First-principles data

At the HSE06 level, the (101) surface of V8Sn in I4/mmm (8.6 Å film) shows a density of electronic states g(E) within roughly 0.2 eV on either side of the Fermi level of 0.625 states/eV per atom.

According to PET-MAD-S 1.6 (machine-learned potential), AgCu2Sn4 in R-3m has a lowest q = 0 optical phonon frequency ν_opt (minus sign if imaginary) of 57.38 cm⁻¹.

At the r²SCAN level, Hf_Pd in PdAl in P213 (1 in 16) shows a density of electronic states g(E) within roughly 0.4 eV on either side of the Fermi level of 0.239 states/eV per atom.

At the PET-MAD-S 1.6 (machine-learned potential) level, Ba2N2F in C2/c shows an E_f of -1.74 eV/atom.

According to r2SCAN+rVV10, the (100) surface of IrRhNi2 in I-4m2 (7.2 Å film) has a density of electronic states g(E) within roughly 0.2 eV on either side of the Fermi level of 1.518 states/eV per atom.

At the r²SCAN level, RbTlI2 in R3m shows a calculated minimum vertical band gap of 3.340 eV.

According to r²SCAN, Na substituting for Ca in cubic CaSiO3 perovskite in Pm-3m (1 in 8) has a calculated largest energy gap near the Fermi level of 4.966 eV and a calculated ε(lowest unoccupied) − ε(highest occupied) of 0.000 eV.

According to GGA-PBEsol, CaHfIrGa in F-43m has a hole eff. mass (directional harmonic avg.) of 0.561 mₑ, a Voigt–Reuss–Hill shear modulus of 58.52 GPa, an isotropic Young's modulus in the Voigt–Reuss–Hill (VRH) scheme of 153.3 GPa, a C11 of 189.2 GPa, a C12 of 107.1 GPa and a C44 of 74.25 GPa.

According to GGA-PBEsol, V_Pd^{0} in Pd2AuSn in P4/mmm (32-atom cell) has a density of electronic states g(E) within roughly 0.4 eV on either side of the Fermi level of 0.487 states/eV per atom.

At the MACE-MPA-0 (machine-learned potential) level, Te_S (next to 1 Cu, 1 Mn and 2 Zr) in CuMnZrS4 in Imma (1 in 16) shows a ΔE_sub of 1.20 eV.

At the GGA-PBEsol level, Ni3Cu in P4/mmm shows a density of electronic states g(E) within roughly 0.4 eV on either side of the Fermi level of 1.278 states/eV per atom, a spin polarisation near the Fermi level of -55.67 % and a highest spin magnetic moment among all atomic sites of 0.634 μB.

At the r2SCAN+SOC level, a bismuth dopant on an aluminum site in D0a AlCu3 (1 out of 8) (remark: doubtful: it includes the strain energy of another functional's geometry) shows a ΔE_sub of 2.56 eV.

At the r²SCAN level, Hf3Nb2C3N2 in I4/mmm shows an E_f of -1.29 eV/atom.

Experimentally, bulk NbB (Cmcm) has a band gap of 0 eV (a metal, no gap). According to r²SCAN, CrB-type NbB(100) surface in Cmcm (9.8 Å film) has a calculated E_gap of 0.00 eV.

At the GGA-PBEsol level, a neutral In-on-Sb antisite (site 2 of 4) in InGa4PSb4 in R3m (30-atom cell, from the pure elements) (remark: doubtful: it relaxed to a cell whose proportions differ from the given one's by over 8%) shows an E_form of 1.22 eV.

At the SG4 level, HgBiAs(11-20) surface in R3m (6.0 Å film) (remark: doubtful: it includes the strain energy of another functional's geometry) shows a γ_surf of 0.37 J/m².

According to r²SCAN, the (101) surface of Zr4RuRh in P4/mmm (9.4 Å film) has an average nearest-neighbor distance of 2.686 Å, a height difference between the highest and lowest nuclei in the film of 8.410 Å and a closest atom–atom distance of 2.519 Å.

At the r²SCAN level, N_i^{0} in RuRhAl12 in Amm2 (28-atom cell) shows a density of electronic states g(E) within roughly 0.4 eV on either side of the Fermi level of 0.259 states/eV per atom.

According to HISS+SOC, the (11-20) surface of W2MoSiC4 in P3m1 (6.2 Å film) (remark: doubtful: this k-mesh is coarse for a metal) has a WF of 4.77 eV.

According to r2SCAN+rVV10, Ag substituting for Zn in TiFe4Zn in F-43m (1 in 4) (remark: doubtful) has a density of electronic states g(E) within roughly 0.4 eV on either side of the Fermi level of 0.713 states/eV per atom, a spin polarisation near the Fermi level of -46.02 %, a cell spin magnetic moment of 31.67 μB and a highest spin magnetic moment among all atomic sites of 2.546 μB.

At the GGA-PBEsol level, Mn3Co(110) surface in P4/mmm (7.9 Å film) (remark: doubtful) shows a γ_surf of 2.63 J/m².

According to r²SCAN, Al_Sn in La4Sn3 in I-43d (1 in 12) has a ΔE_sub of 1.84 eV.

According to r²SCAN, Sc2CoSi2(010) surface in C2/m (3.9 Å film) has a WF of 3.85 eV.

According to r²SCAN, the (110) surface of Cs2AgGaCl6 in Fm-3m (10.8 Å film) has a γ_surf of 0.23 J/m².